Simulation summary

We ran r²SCANh on BeMg3Te2S2 (Cm) and found that its calculated band gap is 2.66 eV. We ran MS-B86bl on V2Al3 (#83) and found that its volume is 14.5 Å³ per atom. When OsHBr6 (#12) is calculated with HSE06+D3(BJ), the largest spin moment on one atom is 1.993 μB. We ran CHGNet 0.3.0 (machine-learned potential) on BaMgSO (#63) and found that its volume is 21.0 Å³ per atom. We ran PBEsol on ordered SnSe0.5Te0.5 (#59) (in the Pb2SeTe lattice) and found that its density of states within about 0.2 eV of the Fermi level is 0.142 states/eV per atom. We ran LDA on AgCNS (#160) (uniaxial [1-100] strain of +1%) and found that its volume is 20.5 Å³ per atom. In experiments on unstrained AgCNS (C2/c), the volume is 18.00 Å³/atom (293 K, diffraction). When Cu8SeO3 (#216) is calculated with MACE-MPA-0+D3(BJ) (machine-learned potential), the energy of formation is -0.14 eV per atom. When Ta2NiSi2 (#71) is calculated with HSE06, the energy of formation is -0.76 eV per atom. When Ba2AlNbO6 (Fm-3m) is calculated with PBEsol, the lowest optical phonon at the zone centre (negative if imaginary) is 134.2 cm⁻¹, the mean electronic relative permittivity is 4.947, the mean lattice thermal conductivity at 300 K is 8.656 W/(m K), the mean lattice thermal conductivity at 300 K with a single isotope of each element is 8.687 W/(m K), the long-wavelength refractive index (mean over directions) is 2.224 and the birefringence (extraordinary less ordinary index) is 0.000. We ran r2SCAN on Cs2MgH4 (#139) (uniaxial [100] strain of +0.8%) and found that its volume is 19.6 Å³ per atom. As measured, unstrained Cs2MgH4 (Pnma) has a volume of 23.59 Å³/atom (diffraction). We ran HSE06 on ordered MgAs0.5P3.5 (#1) ((001)-plane biaxial strain: +1%) (remark: without LO-TO splitting) and found that its top optical phonon is 492 cm⁻¹. We ran r2SCAN on KSeO2H (P21/m) (remark: doubtful) and found that its mean electron mass is 1.23 electron masses. We ran vdW-DF2 on ordered Mg0.5Zn0.5Lu (#123) and found that its density of states within about 0.2 eV of the Fermi level is 1.021 states/eV per atom, its mean Fermi velocity is 2.906 10⁵ m/s, its shear modulus (Hill average) is 23.35 GPa, its Young's modulus (Hill average) is 60.40 GPa, its elastic constant C11 is 69.07 GPa and its elastic constant C12 is 39.07 GPa. We ran N12 on MgAc2O4 (I4/mmm) and found that its lowest optical phonon at the zone centre (negative if imaginary) is 61.93 cm⁻¹. We ran HSE06+D3(BJ) on Ga3Al3TeSe2S3 (#157) ((0001)-plane biaxial strain: +1%) (remark: without LO-TO splitting) and found that its top optical phonon is 430 cm⁻¹. When ZrNi5As (P4/mmm) (on the lattice of ZrPd5As) is calculated with PBEsol, the calculated band gap is 0.00 eV. We ran HSE06+D3(BJ) on Zr2TiSe4Te2 (C2/m) and found that its volume is 24.2 Å³ per atom. We ran HSE06 on MoPd2 (I4/mmm) and found that its calculated band gap is 0.00 eV. We ran PBEsol on CrPt2Ni2 (#12) (remark: not the ground state) and found that its bulk modulus is 246 GPa. We ran r2SCAN on RhPd2In3 (#123) and found that its resistivity at 300 K is 14.7 μΩ cm. We ran WC on WNi4Al3 (#139) (remark: doubtful: it includes the strain energy of another functional's geometry) and found that its energy of formation is -0.42 eV per atom. When MgSe (#136) is calculated with GAM, the lowest optical phonon at the zone centre (negative if imaginary) is 59.97 cm⁻¹, the mean electronic relative permittivity is 4.337, the long-wavelength refractive index (mean over directions) is 2.083 and the birefringence (extraordinary less ordinary index) is -0.004. Experiment gives MgSe (rock salt, Fm-3m) a refractive index of 2.44 (at 589 nm). Experiment gives MgSe (rock-salt, Fm-3m) an electronic permittivity of 5.95. When Ta3NbCo4Ge4 (#215) (uniaxial [110] strain of +1%) is calculated with r2SCAN (remark: without LO-TO splitting), the top optical phonon is 318 cm⁻¹. When Sc2Zn3Ge (#166) is calculated with AM05, the energy of formation is -0.44 eV per atom. When CsRbCa2AsSb (#99) is calculated with PET-OMAD-S (machine-learned potential), the elastic constant C44 is 7.25 GPa, the Poisson's ratio (Hill average) is 0.267, the longitudinal speed of sound in a polycrystal is 3.023 km/s, the transverse speed of sound in a polycrystal is 1.705 km/s and the elastic Debye temperature is 168.3 K. When Ba2Cd2Au4ZnHg (C222) is calculated with HSE06, the volume is 25.7 Å³ per atom. When Ti3Sn2S5Se5 (#156) (pressurized to 4 GPa) is calculated with r²SCAN+D3(BJ), the lattice constant a is 3.538 Å, the lattice constant c is 28.11 Å, the density is 5.103 g/cm³, the mean distance to the nearest neighbour is 2.511 Å, the shortest distance from Sn to its first shell of neighbours is 2.528 Å and the longest distance from Sn to its first shell of neighbours is 2.625 Å. We ran PET-MAD-S 1.6 (machine-learned potential) on cubic perovskite CsMgCl3 (#221) and found that its volume is 26.1 Å³ per atom. When Sr2TeI2 (#164) ((0001)-plane biaxial strain: -1%) is calculated with HSE06+D3, the lowest optical phonon at the zone centre (negative if imaginary) is 42.66 cm⁻¹. We ran LDA on KCdI2Br (P4/mmm) and found that its elastic constant C33 is 55.27 GPa, its elastic constant C44 is 8.21 GPa, its Poisson's ratio (Hill average) is 0.319, its longitudinal speed of sound in a polycrystal is 3.122 km/s, its transverse speed of sound in a polycrystal is 1.608 km/s and its elastic Debye temperature is 161.6 K. We ran LDA on KLi2Sb (#166) and found that its mean electron mass is 0.19 electron masses. When PbCd3Se2Te2 (#8) is calculated with PET-OMat-S (machine-learned potential), the volume is 27.7 Å³ per atom.